Simulation summary

Task: estimate the optB86b-vdW result for PbMgS2 (space group P3m1, no. 156) (under an applied pressure of 8 GPa).
Answer: volume per atom 24.1 Å³ per atom

Task: estimate the PBEsol+DMFT result for W4IrRhAl6 (space group P-3m1, no. 164).
Answer: long-time d-shell moment in the paramagnet (maximum over sites) 0.050 μB, largest instantaneous d-electron local moment 1.122 μB and mass enhancement m*/m 1.009

Task: estimate the HSE06 result for LiCrS2 (space group P-3m1, no. 164) (using the LiCrSe2 cell parameters).
Answer: calculated E_gap 2.36 eV

Task: estimate the HSE06 result for CuVAl (space group I4mm, no. 107) (remark: doubtful: it includes the strain energy of another functional's geometry).
Answer: E_f -0.17 eV/atom

Task: estimate the r2SCAN result for Fe3As (space group Pm-3n, no. 223).
Answer: magnetic moment 1.99 Bohr magnetons per atom

Task: estimate the PET-OMat-S (machine-learned potential) result for Mn2Fe5Pt (space group P4mm, no. 99).
Answer: volume per atom 12.2 Å³ per atom

Q: What does PBEsol give for Hf4CrN5 (space group R-3m, no. 166)?
A: The volume per atom is 10.8 Å³ per atom.

Q: What does SG4 give for TiV2Cr (space group Immm, no. 71)?
A: The volume per atom is 13.3 Å³ per atom.

Task: estimate the EAM (force field) result for TaW2Al5 (space group P4/mmm, no. 123) (remark: doubtful: it relaxed to a cell whose proportions differ from the given one's by over 8%).
Answer: elastic stiffness coefficient c11 128.8 GPa, elastic stiffness coefficient c12 157.8 GPa, elastic stiffness coefficient c13 97.52 GPa, elastic stiffness coefficient c33 143.5 GPa and elastic stiffness coefficient c44 38.64 GPa

Task: estimate the r2SCAN result for Zr3Cr2Cu (space group Cmmm, no. 65).
Answer: magnetic moment 0.76 Bohr magnetons per atom

Task: estimate the MACE-MPA-0 (machine-learned potential) result for Ba3Bi2Se7 (space group I4/mmm, no. 139).
Answer: volume per atom 34.4 Å³ per atom

Task: estimate the HSE06+D3(BJ) result for YHCl2 (space group P6_3/mmc, no. 194) (+1% [1-100] uniaxial strain).
Answer: calculated lowest direct band-gap energy E_dir 5.303 eV, hole eff. mass (directional harmonic avg.) 1.464 m₀, total energy per atom referenced to zero strain 0.654 meV atom⁻¹ and applied uniaxial stress (σ > 0 for tension) 1.107 GPa

Task: estimate the r2SCAN result for Cu9In2Ge (space group P4/mmm, no. 123).
Answer: a-axis length 3.770 Å, lattice parameter c 11.25 Å, D_calc 9.081 g cm⁻³ and mean nearest-neighbor separation 2.617 Å

Task: estimate the r2SCAN result for HfWO5 (space group C2/m, no. 12) (Cm ordered phase, 71% dissimilar pairs).
Answer: D_calc 7.460 g cm⁻³, mean nearest-neighbor separation 1.885 Å, a-axis length 7.713 Å, lattice parameter b 7.797 Å, lattice parameter c 6.844 Å and angle β between the conventional lattice vectors a and c 106.9 deg

Task: estimate the TASK result for Cu2CdSiS4 (space group I-42m, no. 121).
Answer: calculated E_gap 2.05 eV
When Cu2CdSiS4 (orthorhombic, Pmn21) is measured, the band gap is 2.45 eV.

Task: estimate the optPBE-vdW result for ScV2 (space group P6/mmm, no. 191) ((0001) in-plane biaxial strain of +1%).
Answer: D(E) averaged from about 0.2 eV below to about 0.2 eV above E_F 1.026 states/eV per atom, average electron speed at the Fermi level 2.707 10⁵ m/s, total energy per atom referenced to zero strain 2.252 meV atom⁻¹ and average of the two in-plane principal stresses (tension taken as positive) 2.328 GPa

Q: What does PET-MAD-S 1.6 (machine-learned potential) give for BiPTe (space group Pnma, no. 62)?
A: The E_f is 0.03 eV/atom.

Task: estimate the WC result for NbWAu8 (space group P4/m) (remark: doubtful: it includes the strain energy of another functional's geometry).
Answer: E_f 0.17 eV/atom

Q: What does TM give for Pt2CuZn (space group Cmmm)?
A: The volume per atom is 13.6 Å³ per atom.

Task: estimate the LDA+SOC result for UNi5 (space group F-43m, no. 216) ((001) in-plane biaxial strain of +3%).
Answer: total energy per atom referenced to zero strain 18.77 meV atom⁻¹ and average of the two in-plane principal stresses (tension taken as positive) 7.987 GPa

Task: estimate the r2SCAN result for GdAg2In (space group Fm-3m).
Answer: volume per atom 21.4 Å³ per atom
When it is measured, the volume is 21.12 Å³/atom (diffraction).

Task: estimate the r2SCAN result for W4Nb3ReSn4 (space group Amm2, no. 38).
Answer: D(E) averaged from about 0.4 eV below to about 0.4 eV above E_F 0.514 states/eV per atom

Task: estimate the MACE-MPA-0 (machine-learned potential) result for ScCrO4 (space group I4_1/amd, no. 141) (relaxed from I41/amd).
Answer: min. optical phonon freq. at Γ (imag. as negative) 59.10 cm-1

Task: estimate the PBEsol result for RuIrCu2Al2 (space group Fmm2, no. 42).
Answer: volume per atom 13.4 Å³ per atom